Computed values

formula & symmetry & system & measured & theory & calculated band gap E$_g$ [eV] \\
\hline
Li2ZnSnSe4 & Pc & - & band gap 2.0 eV (monoclinic) & r²SCANh & 2.67 \\
zinc cobaltite (ZnCo$_2$O$_4$) & Fd$\bar{3}$m, cubic & based on the r²SCAN + U crystal structure & ZnCo2O4 (Fd-3m): optical gap 2.26 eV (film, optical transmission) & an optimally tuned hybrid with spin-orbit coupling & 2.41 \\